LiMnScWO6 (R3), ion: O, by: vacancy, directions: 1 by HSE06 (on a learned potential's structures, which DFT didn't relax again where its forces were small, with any size correction from that potential's own relaxations, and in HSE06's lattice) (remark: here with no correction for the supercell's size) -> HSE06 migration energy for vacancy-mediated O diffusion along the most favorable pathway 0.97 eV
zavaritskite (bismuth oxyfluoride) (P4/nmm) by DFT-r2SCAN -> B0 101 GPa
cubic CeGd₃O₆ (Ia3̄) by DFT-r2SCAN (remark: the magnetic order is undecided) -> maximum local magnetic moment 6.86 μB, magnetisation μ0M 0.07 T, energy of the lowest non-ferromagnetic order relative to the ferromagnetic state -2 meV per magnetic atom
monoclinic aluminum titanate (Al₂TiO₅) (Cc), (510) facet by DFT-r2SCAN (remark: may be polar) -> surface formation energy 1.73 J/m2
trigonal barium antimonate (BaSb₂O₆) (P3̄1m) by DFT-HSE06 -> calculated bandgap 4.83 eV
tetragonal Hf₅Au₁₀Zn₃In₂ (I4/mmm), (100) facet by DFT-r2SCAN (remark: perhaps lowered by a distortion) -> surface formation energy 1.31 J/m2
orthorhombic WNiPd (Pmmn), (102) facet, non-spin-polarized by DFT-r2SCAN -> vacuum work function 5.08 eV
triclinic Sr₁₂PbBi₅PtSc₅O₃₆ (P1) by r2SCANh -> calculated energy gap including spin-orbit interaction 2.14 eV, theoretical density 6.69 g/cc, energy above the lowest-energy combination of other phases 14 meV/atom
FeMo3S4 (P-1) by DFT-r2SCAN -> formation enthalpy -0.71 eV per atom
tetragonal samarium oxychloride (SmOCl) (P4/nmm) by DD-r2SCANH (remark: 4f levels left out) -> calculated bandgap 7.22 eV [measured: optical gap 4.74 eV (tetragonal layered, DyOCl-type, powder, diffuse reflectance spectroscopy)]
monoclinic Ba₂PdPb (P2₁/m), (101) facet by DFT-PBEsol -> surface formation energy 0.48 J/m2
trigonal ordered Ga₀.₅Al₀.₅N (P3m1) by r2SCAN+rVV10 -> elastic shear modulus 122 GPa, elastic modulus (E) 306 GPa
cubic calcium scandium germanate (Ca₃Sc₂Ge₃O₁₂) (Ia3̄d) by DFT-r2SCAN -> theoretical density 4.21 g/cc, energy above the lowest-energy combination of other phases -67 meV/atom, E_coh per atom 5.94 eV per atom
monoclinic Pt₂BP₇F₂₄ (Pm), (101) facet by r2SCAN+rVV10 -> surface formation energy 0.11 J/m2
hexagonal cadmium metaborate (CdB₂O₄) (P6₃), (112̄0) facet by DFT-r2SCAN -> surface formation energy 1.17 J/m2
orthorhombic LaNiCu (Pnma) by DFT-r2SCAN -> B0 75 GPa
trigonal Cd₃Ga₃SbSi₂O₁₄ (P321) by DFT-PBEsol -> net magnetization 0.00 μB per atom
MAX-phase chromium germanium carbide, (101̄0) facet by DFT-PBEsol -> vacuum work function 4.36 eV
trigonal Li₂Zn₁₁Ni₉Al₂O₂₄ (P3̄m1) by r2SCAN+U -> elastic shear modulus 77 GPa, elastic modulus (E) 205 GPa
cubic Cs₈PdI₆ (Pm3̄m) by DFT-HSE06 -> calculated minimum direct band gap 1.66 eV, calculated energy gap including spin-orbit interaction 1.35 eV
orthorhombic copper(I) iodide (CuI) (Cmcm) by HSE06+D3 -> calculated bandgap 2.97 eV [measured: CuI (γ, zincblende, F-43m): band gap 3.12 eV (direct)]
monoclinic Li₇AlNb₂O₁₀ (P2/c), (111̄) facet by DFT-r2SCAN -> surface formation energy 1.01 J/m2
Ho2ScOsB8 (Pmc21) by DFT-r2SCAN -> average volume per atom 10.6 A^3/atom
tetragonal PdPtIn₂ (P4/mmm), (111) facet by DFT-r2SCAN -> surface formation energy 0.91 J/m2